Calculated properties

tetragonal Mo<sub>4</sub>W<sub>5</sub> (I4/mmm, No. 139), uniaxial strain ε = +1.5% along [110] by PBEsol -> atomic volume 16 Å3/atom
monoclinic BF<sub>2</sub> (P2<sub>1</sub>/c, No. 14) by rev-vdW-DF2 (remark: doubtful: two programs disagree under rev-vdW-DF2) -> atomic volume 13 Å3/atom [lab value: volume = 14.07 Å³/atom (diffraction)]
cubic K<sub>2</sub>N<sub>6</sub>TaZr (Fm-3m, No. 225) by HSE06 -> atomic volume 15 Å3/atom
TiIr (Pmma) by MACE-MPA-0 (machine-learned potential) -> atomic volume 15 Å3/atom [lab value: TiIr (P4/mmm): volume = 14.74 Å³/atom (diffraction)]